Calculated properties

crystal & space group & system & method & result & expt. \\
\hline
Si3Ge2Sn & P3m1 & - & HSE06 & length of lattice vector a 4.021 Å; lattice parameter c 9.919 Å; ρ_calc 4.163 g cm⁻³; average nearest-neighbour interatomic distance 2.428 Å; d_min(Si–first shell) 2.383 Å; maximum first-shell bond length around silicon 2.595 Å & - \\
SiSSe & C2/m & biaxial ε∥ = -3%, (001) plane & HSE06+D3 & length of lattice vector a 11.47 Å; cell parameter along the b axis 5.523 Å; lattice parameter c 5.731 Å; ρ_calc 2.890 g cm⁻³; average nearest-neighbour interatomic distance 2.166 Å; d_min(S–first shell) 2.120 Å & unstrained SiSSe (phase not stated): density 2.63 g/cm³ (orthorhombic, shock-synthesised) \\
AlBP2 & P3m1 & at 3 GPa & r²SCAN & length of lattice vector a 3.474 Å; lattice parameter c 5.950 Å; ρ_calc 2.664 g cm⁻³; average nearest-neighbour interatomic distance 2.072 Å; d_min(Al–first shell) 2.245 Å; maximum first-shell bond length around aluminum 2.353 Å & - \\
IrRh & R-3m & - & r²SCAN & length of lattice vector a 2.703 Å; lattice parameter c 13.22 Å; ρ_calc 17.56 g cm⁻³; average nearest-neighbour interatomic distance 2.701 Å; average nearest-neighbor distance around Ir (CN = 12) 2.702 Å & - \\
In3AsSb2 & Imm2 & - & r²SCAN & length of lattice vector a 4.534 Å; cell parameter along the b axis 13.60 Å; lattice parameter c 6.398 Å; ρ_calc 5.580 g cm⁻³; average nearest-neighbour interatomic distance 2.715 Å & - \\
Co2Al2Si & P-3m1 & - & r²SCAN & length of lattice vector a 3.861 Å; lattice parameter c 4.906 Å; ρ_calc 5.242 g cm⁻³; average nearest-neighbour interatomic distance 2.367 Å; d_min(Al–first shell) 2.422 Å; maximum first-shell bond length around aluminum 2.831 Å & - \\
MgZn4SeTe4 & Imm2 & - & r²SCAN & length of lattice vector a 4.308 Å; cell parameter along the b axis 4.310 Å; lattice parameter c 30.50 Å; ρ_calc 5.132 g cm⁻³; average nearest-neighbour interatomic distance 2.617 Å & - \\
D022 Pd3In & - & - & r²SCAN & length of lattice vector a 4.124 Å; lattice parameter c 7.522 Å; ρ_calc 11.27 g cm⁻³; average nearest-neighbour interatomic distance 2.791 Å; d_min(Pd–first shell) 2.791 Å; maximum first-shell bond length around palladium 2.916 Å & a = 4.1, c = 7.476 Å \\
HgZn4Te5 & R3m & - & HSE06 & length of lattice vector a 4.402 Å; lattice parameter c 54.04 Å; ρ_calc 6.042 g cm⁻³; average nearest-neighbour interatomic distance 2.676 Å; d_min(Zn–first shell) 2.655 Å; maximum first-shell bond length around zinc 2.684 Å & - \\
LaSnN2I & P21/m & at 2 GPa & HSE06 & length of lattice vector a 7.650 Å; cell parameter along the b axis 4.265 Å; lattice parameter c 7.924 Å; ρ_calc 5.908 g cm⁻³; average nearest-neighbour interatomic distance 2.300 Å; mean distance between the tin site and the 4 closest atoms 2.102 Å & - \\
tetradymite Bi2Te2S & - & - & r²SCAN+rVV10 & length of lattice vector a 4.257 Å; lattice parameter c 30.43 Å; ρ_calc 7.357 g cm⁻³; average nearest-neighbour interatomic distance 3.016 Å; d_min(Te–first shell) 3.031 Å; maximum first-shell bond length around tellurium 3.031 Å & a = 4.238, c = 29.589 Å (tetradymite), density 7.3 g/cm³ (tetradymite, natural mineral) \\
LaC2 & Fmmm & - & r²SCAN & length of lattice vector a 5.591 Å; cell parameter along the b axis 5.594 Å; lattice parameter c 6.574 Å; ρ_calc 5.263 g cm⁻³; average nearest-neighbour interatomic distance 1.739 Å; average nearest-neighbor distance around La (CN = 10) 2.824 Å & LaC2 (tetragonal, I4/mmm): density 5.29 g/cm³ (298 K) \\
barium yttrium oxide & Fd-3m & - & r²SCAN & length of lattice vector a 9.956 Å; ρ_calc 5.103 g cm⁻³; average nearest-neighbour interatomic distance 2.332 Å & - \\
MgCu2HfTe4 & I-42m & - & r²SCAN & length of lattice vector a 6.231 Å; lattice parameter c 12.31 Å; ρ_calc 5.837 g cm⁻³; average nearest-neighbour interatomic distance 2.650 Å; d_min(Hf–first shell) 2.743 Å; maximum first-shell bond length around hafnium 2.743 Å & - \\
cadmium metaborate & Cccm & - & r²SCAN & length of lattice vector a 4.035 Å; cell parameter along the b axis 8.060 Å; lattice parameter c 8.074 Å; ρ_calc 5.009 g cm⁻³; average nearest-neighbour interatomic distance 1.605 Å; d_min(B–first shell) 1.463 Å & - \\
Ta4InC2P & P-6m2 & - & r²SCAN & length of lattice vector a 3.236 Å; lattice parameter c 12.85 Å; ρ_calc 12.73 g cm⁻³; average nearest-neighbour interatomic distance 2.339 Å & - \\
InGaN2 & R-3m & biaxial ε∥ = -0.8%, (10-10) plane & r²SCAN & length of lattice vector a 3.154 Å; lattice parameter c 15.35 Å; ρ_calc 8.069 g cm⁻³; average nearest-neighbour interatomic distance 2.174 Å; d_min(In–first shell) 2.290 Å; maximum first-shell bond length around indium 2.290 Å & - \\
SrAuO2 & C2/m & - & r²SCAN & length of lattice vector a 7.103 Å; cell parameter along the b axis 9.863 Å; lattice parameter c 3.628 Å; ρ_calc 8.273 g cm⁻³; average nearest-neighbour interatomic distance 2.166 Å; angle β between the conventional lattice vectors a and c 90.06 deg & - \\
BaRhGe3 & Fmm2 & - & r²SCAN & length of lattice vector a 6.421 Å; cell parameter along the b axis 6.431 Å; lattice parameter c 10.28 Å; ρ_calc 7.165 g cm⁻³; average nearest-neighbour interatomic distance 2.672 Å; average nearest-neighbor distance around Ge (CN = 4) 2.660 Å & - \\
Cd4BeTe5 & R3m & +1% uniaxial strain parallel to [0001] & r²SCAN & length of lattice vector a 4.493 Å; lattice parameter c 56.36 Å; ρ_calc 5.543 g cm⁻³; average nearest-neighbour interatomic distance 2.725 Å; d_min(Te–first shell) 2.435 Å; maximum first-shell bond length around tellurium 2.839 Å & - \\
MnCo4Ga3 & R-3m & - & r²SCAN & length of lattice vector a 4.034 Å; lattice parameter c 19.81 Å; ρ_calc 8.919 g cm⁻³; average nearest-neighbour interatomic distance 2.450 Å & - \\
TaMoCN & P-3m1 & - & r²SCAN & length of lattice vector a 2.931 Å; lattice parameter c 11.52 Å; ρ_calc 11.74 g cm⁻³; average nearest-neighbour interatomic distance 2.187 Å & - \\
InAsS & P21/m & +2.4% uniaxial strain along [100] & r²SCAN & length of lattice vector a 4.122 Å; cell parameter along the b axis 3.889 Å; lattice parameter c 8.479 Å; ρ_calc 5.443 g cm⁻³; average nearest-neighbour interatomic distance 2.534 Å; d_min(S–first shell) 2.544 Å & - \\
BaCa2P2 & P-3m1 & +3% uniaxial strain along [11-20] & r²SCAN & length of lattice vector a 4.769 Å; lattice parameter c 7.784 Å; ρ_calc 2.970 g cm⁻³; average nearest-neighbour interatomic distance 2.973 Å; d_min(Ba–first shell) 3.372 Å; maximum first-shell bond length around barium 3.467 Å & - \\
Ga3AlN3P & R3m & - & r²SCAN & length of lattice vector a 6.660 Å; lattice parameter c 8.223 Å; ρ_calc 4.875 g cm⁻³; average nearest-neighbour interatomic distance 1.998 Å & - \\
Ca4LaB3O10 & Cm & - & r²SCAN & length of lattice vector a 8.147 Å; cell parameter along the b axis 16.05 Å; lattice parameter c 3.628 Å; ρ_calc 3.511 g cm⁻³; average nearest-neighbour interatomic distance 1.689 Å; angle β between the conventional lattice vectors a and c 101.4 deg & a = 8.168, b = 16.081, c = 3.63 Å (X-ray diffraction, on the paper's own axes) \\
weberite-type La3TaO7 & Cmcm & -2% uniaxial strain parallel to [010] & r²SCAN & length of lattice vector a 11.28 Å; cell parameter along the b axis 7.428 Å; lattice parameter c 7.783 Å; ρ_calc 7.230 g cm⁻³; average nearest-neighbour interatomic distance 2.153 Å; d_min(Ta–first shell) 1.988 Å & - \\
Hf2ZrTiN4 & P4mm & - & PBEsol & length of lattice vector a 3.156 Å; lattice parameter c 8.894 Å; ρ_calc 10.35 g cm⁻³; average nearest-neighbour interatomic distance 2.176 Å & - \\
Hg2ZnSe3 & P3m1 & at 4 GPa & PBEsol & length of lattice vector a 4.110 Å; lattice parameter c 10.23 Å; ρ_calc 7.805 g cm⁻³; average nearest-neighbour interatomic distance 2.491 Å; d_min(Hg–first shell) 2.563 Å; maximum first-shell bond length around mercury 2.589 Å & - \\
Sc2Ru2Al & Immm & biaxial ε∥ = +1.6%, (001) plane & r²SCAN & length of lattice vector a 4.112 Å; cell parameter along the b axis 5.665 Å; lattice parameter c 7.666 Å; ρ_calc 5.934 g cm⁻³; average nearest-neighbour interatomic distance 2.625 Å; d_min(Al–first shell) 2.581 Å & - \\
La2PdCu & Amm2 & - & r²SCAN & length of lattice vector a 4.631 Å; cell parameter along the b axis 3.979 Å; lattice parameter c 11.07 Å; ρ_calc 7.290 g cm⁻³; average nearest-neighbour interatomic distance 2.958 Å & - \\
Li3BrI2 & I4/mmm & - & r²SCAN & length of lattice vector a 4.146 Å; lattice parameter c 17.71 Å; ρ_calc 3.868 g cm⁻³; average nearest-neighbour interatomic distance 2.775 Å; average nearest-neighbor distance around Li (CN = 6) 2.942 Å & - \\